Simulation summary

formula, symmetry, case, observed, functional, volume [Å³/atom]
BaHgSn, P-6m2, -, BaHgSn (P63/mmc): volume 33.17 Å³/atom (diffraction), r²SCAN, 34.6
InAl3Sb4, Amm2, -, -, r²SCAN, 30.8
MgSiAsP, I212121, -, -, DFT-LDA, 21.6
TiIr4Al5, P4/mmm, -, -, HSEsol, 13.6
HgTl2PbCl4, C2/m, -2% biaxial strain in the (100) plane, -, r2SCAN+SOC, 30.5
CoFeB2, Amm2, -, -, MACE-MPA-0 (machine-learned potential), 7.8
Ba4SbTe2Cl, I4/mmm, -, -, PET-MAD-S 1.6 (machine-learned potential), 42.4
monoclinic WO3, P21/c, uniaxial strain ∥ [100]: -2%, unstrained WO3 (P21/c): volume 13.22 Å³/atom (diffraction), GGA-PBEsol, 13.6